Computed values

rock-salt NaBr [Fm-3m] / vdW-DF2 / aggregate shear modulus: 12.5 GPa / orientation-averaged Young's modulus: 31.3 GPa / Poisson's ratio (polycrystalline average): 0.256 / C11: 42.9 GPa / C12: 10.6 GPa / C13: 10.6 GPa [measured: shear modulus 11.6 GPa, Young's modulus 28 GPa (cubic, 293 K, polycrystal average from single-crystal data), Poisson's ratio 0.26, C11 38.7 GPa (rock-salt, single crystal, 293 K), C12 10.01 GPa (cubic, single crystal, 300 K)]